First-principles data

tetragonal AuNa2 (space group I4/mcm, tetragonal) was studied in linear response in PBEsol, where its electron-phonon coupling λ equals 0.20. Within HSE, rhombohedral InO2Rb (space group R-3m, rhombohedral) is found to have a calculated least direct gap of 3.80 eV. Cs2GeO3 (space group Cmce) was studied in r2SCAN+rVV10, where its formation energy equals -1.94 eV per atom. Within isotropic Eliashberg theory in PBEsol, hexagonal Ir2Mg (space group P63/mmc, hexagonal) is found to have a superconducting temperature by isotropic Eliashberg theory of 1.7 K. Within r²SCAN, trigonal BaLaPt2Sb2 (space group P-3m1, trigonal) is found to have a net magnetic moment of 0.00 μB per atom. Ac3InN (space group Pm-3m) was studied in r²SCAN, where its volume equals 30.8 Å³ per atom. cubic AlF6InRb2 (space group Fm-3m, cubic) was studied in r2SCAN+rVV10, where its volume equals 16.8 Å³ per atom. trigonal BeBrY (space group P-3m1, trigonal) was studied in r2SCAN+rVV10, where its volume equals 23.1 Å³ per atom. Within r²SCAN, orthorhombic GeIrZr (space group Pnma, orthorhombic) is found to have a calculated band gap of 0.00 eV. As measured, it has a band gap of 0 eV (a metal, no gap). Within r²SCAN, rhombohedral CsLaO8W2 (space group R-3, rhombohedral) is found to have a net magnetic moment of 0.00 μB per atom. Within r2SCAN+rVV10, YNi4B (space group P6/mmm) is found to have a width of the hyperbolic range of photon energy of 0.00 eV, a chroma C* of 4, a lightness L* of 83, a redness a* of 0.00, a yellowness b* of 4 and a least plasma energy over polarisations of 2.87 eV. Within GGA-PBEsol, orthorhombic Ge3Rh2Y3 (space group Cmcm, orthorhombic) is found to have a volume of 19.5 Å³ per atom. cubic Bi13O20 (space group P23, cubic) (treated as non-magnetic) was studied in r2SCAN+rVV10, where its density equals 9.40 g/cm³ and its cohesive energy equals 4.04 eV/atom. Within r²SCAN, tetragonal Cu2Li7Nb3S12 (space group P-42m, tetragonal) is found to have a calculated least direct gap of 2.44 eV. Within HSE, trigonal NaNi2S3 (space group P-3m1, trigonal) is found to have a calculated band gap of 0.97 eV. Within r²SCAN, LiCaMg3Ge3 (space group Pmm2) is found to have a density of 3.29 g/cm³, an energy above competing phases of 25 meV/atom, a cohesive energy of 3.00 eV/atom and a states at Fermi level of 0.21 per eV per atom.